{"formula": "cubic ScPtCuGa", "sg": "F-43m", "xc": "RPA@r²SCAN", "enthalpy of formation [eV/atom]": -0.73}
{"formula": "tetragonal ordered Al0.5In2.5Zr2", "sg": "P4/mmm", "xc": "LDA", "remark": "doubtful: it includes the strain energy of another functional's geometry", "enthalpy of formation [eV/atom]": -0.27}
{"formula": "Ta4CuAgGa2", "sg": "Pm", "xc": "GGA-PBEsol", "enthalpy of formation [eV/atom]": -0.03}
{"formula": "SC16 GaAs", "xc": "MACE-MPA-0 (machine-learned potential)", "enthalpy of formation [eV/atom]": -0.22, "experiment": "GaAs (F-43m): formation enthalpy = -71 kJ/mol (298 K)"}
{"formula": "monoclinic Ag4Cd2SiGeSe4Te4", "sg": "C2", "xc": "HSE", "enthalpy of formation [eV/atom]": -0.36}
{"formula": "monoclinic Ru2As3Bi", "sg": "Pm", "xc": "LDA", "enthalpy of formation [eV/atom]": -0.15}
{"formula": "tetragonal Ti5Cu4Pt", "sg": "P4/mmm", "xc": "GGA-PBEsol", "enthalpy of formation [eV/atom]": -0.22}
{"formula": "rhombohedral Nb2CSe2", "sg": "R-3m", "case": "starting from the R-3m structure", "xc": "vdW-DF3-opt2", "enthalpy of formation [eV/atom]": -0.86}
{"formula": "monoclinic PbLaAlS4", "sg": "P2_1/m", "xc": "TM", "remark": "doubtful: it includes the strain energy of another functional's geometry", "enthalpy of formation [eV/atom]": -1.39}
{"formula": "tetragonal RhCo2Fe9", "sg": "P4/mmm", "xc": "r²SCAN", "enthalpy of formation [eV/atom]": 0.66}
{"formula": "orthorhombic Mg4GaPb", "sg": "Imma", "xc": "r²SCAN", "enthalpy of formation [eV/atom]": -0.14}
{"formula": "trigonal Ni9AuSn2", "sg": "P-3m1", "xc": "AM05", "remark": "doubtful: it includes the strain energy of another functional's geometry", "enthalpy of formation [eV/atom]": -0.03}
{"formula": "Bi4Se3Te3", "sg": "R-3m", "xc": "SevenNet-0 (machine-learned potential)", "remark": "doubtful: it includes the strain energy of another functional's geometry", "enthalpy of formation [eV/atom]": -0.34}
{"formula": "cubic Ca2ZnGe", "sg": "Fm-3m", "xc": "AM05", "enthalpy of formation [eV/atom]": -0.45}
{"formula": "trigonal CoNi3Cu2", "sg": "P3m1", "xc": "N12", "remark": "doubtful: it includes the strain energy of another functional's geometry", "enthalpy of formation [eV/atom]": 0.01}
{"formula": "NiAgAl2", "sg": "Fm-3m", "xc": "LDA", "enthalpy of formation [eV/atom]": -0.32}
{"formula": "tetragonal Zr4N5", "sg": "I4/m", "xc": "MS0", "remark": "doubtful: it includes the strain energy of another functional's geometry", "enthalpy of formation [eV/atom]": -1.67}
{"formula": "beta-SrSi2", "sg": "I41/amd", "xc": "r²SCAN-L", "remark": "doubtful: it includes the strain energy of another functional's geometry", "enthalpy of formation [eV/atom]": -0.37, "experiment": "formation enthalpy = -120.9 kJ/mol (298 K, Knudsen effusion mass spectrometry and weight loss)"}
{"formula": "Pd6NiAl2", "sg": "Fmmm", "xc": "WC", "remark": "doubtful: it includes the strain energy of another functional's geometry", "enthalpy of formation [eV/atom]": -0.56}
{"formula": "MgBi2O6", "sg": "P-421m", "xc": "SCAN", "enthalpy of formation [eV/atom]": -1.24}
{"formula": "Hg2Be2SeTe3", "sg": "P3m1", "xc": "LDA", "remark": "doubtful: it includes the strain energy of another functional's geometry", "enthalpy of formation [eV/atom]": -0.19}
{"formula": "tetragonal SrCaMgAl7", "sg": "P-4m2", "xc": "r²SCAN", "enthalpy of formation [eV/atom]": -0.23}
{"formula": "orthorhombic CaRhCoSnSi", "sg": "Imm2", "xc": "r²SCAN", "enthalpy of formation [eV/atom]": -0.57}
{"formula": "Cs2Ca2PAs", "sg": "P4mm", "xc": "LAK", "enthalpy of formation [eV/atom]": -0.96}